La5CuBi3 (P63/mcm) was studied in DFT-r2SCAN, where its computed band-gap energy equals 0.0 eV.
Within DD-r²SCANH with spin-orbit coupling, MgZnPtO₄ (#91) is found to have a computed band-gap energy of 4.1 eV.
Experiment gives In2Se3 (P61) a band gap of 2.0 eV (γ, approximate). Within DD-r²SCANH with spin-orbit coupling, gamma-In2Se3 (P61) is found to have a computed band-gap energy of 2.3 eV.
Within DFT-HSE06, Mg₂MnSnO₆ (#146) is found to have a computed band-gap energy of 4.2 eV.
Within DFT-HSE06, Ba₃Ta₆Si₄O₂₆ (#189) is found to have a computed band-gap energy of 4.6 eV.
Within DFT-HSE06, Pb₃SnO₈ (#154) is found to have a computed band-gap energy of 1.8 eV.
Experiment gives P3N5 (amorphous) an optical gap of 5.1 eV (film, approximate value). Within DFT-HSE06, gamma-P3N5 (Imm2) is found to have a computed band-gap energy of 4.1 eV.
MgCd₂ZnTe₄ (#82) was studied in G0W0 with spin-orbit coupling, where its computed band-gap energy equals 2.2 eV.
In₂Ti₆Si₂O(PO₄)₁₂ (#148) was studied in DFT-HSE06, where its computed band-gap energy equals 4.5 eV.
Within DFT-r2SCAN, Na₄Bi₂O₅ (#2) is found to have a computed band-gap energy of 2.5 eV.
La₂O₂Te (#139) was studied in DFT-HSE06, where its computed band-gap energy equals 2.8 eV.
Within r²SCAN+rVV10, AgCdInS₃ (#8) is found to have a computed band-gap energy of 0.6 eV.
Within DFT-r2SCAN, Sc₄TiN₅ (#12) is found to have a computed band-gap energy of 0.0 eV.
Within DFT-r2SCAN, CuAs₂O₆ (#12) is found to have a computed band-gap energy of 0.9 eV.
Within DFT-r2SCAN, ScWN3 (R3c) is found to have a computed band-gap energy of 1.8 eV.
NaMg₂Al₆VSi₆O₁₉(BO₃)₃(OH)₃ (#8) was studied in DFT-HSE06, where its computed band-gap energy equals 3.3 eV.
LiOH (#129) was studied in HSE06+D3, where its computed band-gap energy equals 6.3 eV.
rock-salt BaTe (#225) was studied in DFT-HSE06, where its computed band-gap energy equals 2.3 eV.
Within DFT-PBEsol, La₃SiN (#62) is found to have a computed band-gap energy of 0.0 eV.
Within DD-r²SCANH with spin-orbit coupling, Na₂Sn₄O₉ (#165) is found to have a computed band-gap energy of 4.6 eV.
Ba₂Zn (#139) was studied in rev-vdW-DF2, where its computed band-gap energy equals 0.0 eV.
As measured, Sr2CaMoO6 (P21/c) has an optical gap of 2.7 eV (at room temperature, from the onset of optical absorption). Within evGW0, Sr₂CaMoO₆ (#87) is found to have a computed band-gap energy of 4.5 eV.
When BaSe3 (P-421m) is measured, the band gap is 1.6 eV (powder, optical absorption edge). BaSe₃ (#41) was studied in DFT-HSE06, where its computed band-gap energy equals 1.3 eV.
RbCu₃Se₂ (#164) was studied in DFT-HSE06, where its computed band-gap energy equals 2.6 eV.